DFT results

When V4ZrS5Se5 [#156] is calculated with r²SCAN+D3(BJ), the volume is 19.8 Å³/atom.

When SrCa2LaNi [P4/mmm] is calculated with PET-OMat-S (machine-learned potential), the volume is 36.3 Å³/atom.

We ran SevenNet-0 (machine-learned potential) on VO2(R) and found that its volume is 10.4 Å³/atom. As measured, VO2 (P42/mnm) has a volume of 9.77 Å³/atom (diffraction).

We ran MACE-MPA-0 (machine-learned potential) on TiCu5 [#216] and found that its volume is 12.9 Å³/atom.